Q: What does LAK give for NaPt3B [No. 191]?
A: The density of electronic states g(E) within roughly 0.4 eV on either side of the Fermi level is 0.269 states/eV per atom.

Q: What does PBE+D3(BJ) give for the point defect V_I (q = 0) (next to 1 Ag and 2 In) in AgInI4 [No. 10] (24-atom cell, from the pure elements)?
A: The E_f is 2.14 eV.

Task: estimate the PW91 result for a (10-10)-oriented SiAl2 surface [No. 164] (12.3 Å film).
Answer: density of electronic states g(E) within roughly 0.2 eV on either side of the Fermi level 0.472 states/eV per atom

Q: What does PBE give for a (10-10)-oriented TaMoN2 surface [No. 164] (7.4 Å film) (remark: doubtful: it includes the strain energy of another functional's geometry)?
A: The surface formation energy is 2.00 J m⁻².

Q: What does PBEsol give for MgZnTe2 [No. 156]?
A: The lattice parameter a is 4.400 Å, the cell parameter along the c axis is 7.303 Å, the density ρ is 4.677 g/cm3, the mean nearest-neighbour distance is 2.672 Å and the mean interatomic distance between tellurium and its 4 nearest neighbouring atoms is 2.711 Å.

Q: What does PBE+D3(BJ) give for the point defect Zn_Ga (site 4 of 4) in Ga4Te2SeS [No. 156] (1 in 16)?
A: The lattice parameter a is 3.864 Å, the cell parameter along the c axis is 16.24 Å, the average distance from the dopant site to its 4 nearest neighbors is 2.558 Å and the relative variation of the volume per atom is -1.253 %.

Q: What does r2SCAN give for In2GaTe3 [No. 164]?
A: The density of electronic states g(E) within roughly 0.4 eV on either side of the Fermi level is 0.383 states/eV per atom.

Task: estimate the PBE result for MoWCSi [No. 157].
Answer: calculated VBM–CBM gap 0.00 eV

Task: estimate the PBE result for FePd (iron palladium) [No. 166].
Answer: lattice parameter a 2.722 Å, cell parameter along the c axis 13.04 Å, density ρ 9.662 g/cm3, mean nearest-neighbour distance 2.682 Å and shortest interatomic distance d_min 2.682 Å

Task: estimate the rev-vdW-DF2 result for a (001)-oriented tetragonal lanthanum orthoniobate surface (5.9 Å film) (remark: doubtful: it includes the strain energy of another functional's geometry).
Answer: surface formation energy 0.86 J m⁻²

Q: What does PBE give for Si substituting for Al in AlGaAs2 [I-4m2] (1 in 8)?
A: The calculated largest eigenvalue gap in the neighborhood of the Fermi level is 0.536 eV and the calculated ε(lowest unoccupied) − ε(highest occupied) is 0.000 eV.

Q: What does vdW-DF2 give for WMoO6 [No. 31]?
A: The atomic volume is 13.8 Å3/atom.

Task: estimate the PBE result for a neutral Si vacancy in ZnSiH6 [Imma] (32-atom cell).
Answer: calculated largest eigenvalue gap in the neighborhood of the Fermi level 1.456 eV and calculated ε(lowest unoccupied) − ε(highest occupied) 1.456 eV

Task: estimate the LDA result for the (001) surface of PdSe2 [Pa-3] (15.8 Å film).
Answer: vacuum work function 5.11 eV
Experimentally, PdSe2 (puckered pentagonal layered, Pbca) has a work function of 4.88 eV (film, 20 layers, Kelvin probe force microscopy).

Q: What does MEAM (force field) give for CoCu [No. 12]?
A: The Hill shear modulus is 70.39 GPa and the Hill-averaged Young's modulus is 185.8 GPa.

Q: What does AM05 give for the point defect Te_Se (q = 0) in Cd2SeTe [No. 160] (28-atom cell, from the pure elements) (remark: doubtful: it includes the strain energy of another functional's geometry)?
A: The E_f is 0.25 eV.